Longitudinal speed of sound, by material and method

### body-centered cubic Ba
| source | value | notes |
|---|---|---|
| experiment | 2080 m/s, or 2.08 km/s | 295 K |
| experiment | 2.16 km/s | - |
| SCAN | 2.12 km/s | calculated |
| r²SCAN+rVV10 | 2.17 km/s | calculated |
| r2SCAN meta-GGA | 2.174 km/s | calculated |
| DFT-LDA | 2.11 km/s | calculated |
| DFT (PBE) | 2.139 km/s | calculated |
| vdW-DF-cx | 2.12 km/s | calculated |
| DFT (PBEsol) | 2.122 km/s | calculated |
| PET-OMat-S (machine-learned potential) | 1.933 km/s | calculated |

### fcc Au
| source | value | notes |
|---|---|---|
| experiment | 3.24 km/s | polycrystal, 295 K |
| experiment | 3280 m/s, or 3.28 km/s | - |
| experiment | 3.2 km/s | - |
| DFT-LDA | 3.416 km/s | calculated |
| rev-vdW-DF2 | 3.138 km/s | calculated |
| DFT (PBEsol) | 3.29 km/s | calculated |
| CHGNet 0.3.0 (machine-learned potential) | 2.555 km/s | calculated |
| optB88-vdW | 3.059 km/s | calculated |
| PET-OMat-S (machine-learned potential) | 2.722 km/s | calculated |
| revTPSS | 3.372 km/s | calculated |
| DFT (PBE) | 3.023 km/s | calculated |

### chalcopyrite AgInSe2 (I-42d)
| source | value | notes |
|---|---|---|
| experiment | 3.3 km/s | by ultrasonic resonance interference, on a polycrystal |
| r²SCAN+rVV10 | 3.5 km/s | calculated |
| DFT (PBEsol) | 3.555 km/s | calculated |
| PET-OMAD-S (machine-learned potential) | 3.461 km/s | calculated |
| DFT-LDA | 3.689 km/s | calculated |
| SOGGA | 3.565 km/s | calculated |
| r²SCAN+D3(BJ) | 3.514 km/s | calculated |
| DFT (PBE) | 3.406 km/s | calculated |
| r2SCAN meta-GGA | 3.508 km/s | calculated |

### B1 PbTe
| source | value | notes |
|---|---|---|
| experiment | 2910 m/s, or 2.91 km/s | 300 K, ultrasonic pulse-echo |
| experiment | 2900 m/s, or 2.9 km/s | NaCl type |
| experiment | 2807 m/s, or 2.807 km/s | - |
| DFT-LDA | 3.215 km/s | calculated |
| DFT (PBEsol) | 3.129 km/s | calculated |
| DFT (PBE) | 3.003 km/s | calculated |
| r²SCAN+D4 | 3.07 km/s | calculated |
| SevenNet-l3i5 (machine-learned potential) | 2.938 km/s | calculated |
| r²SCAN+D3 | 3.14 km/s | calculated |
| r2SCAN meta-GGA | 3.111 km/s | calculated |
| AM05 | 3.06 km/s | calculated |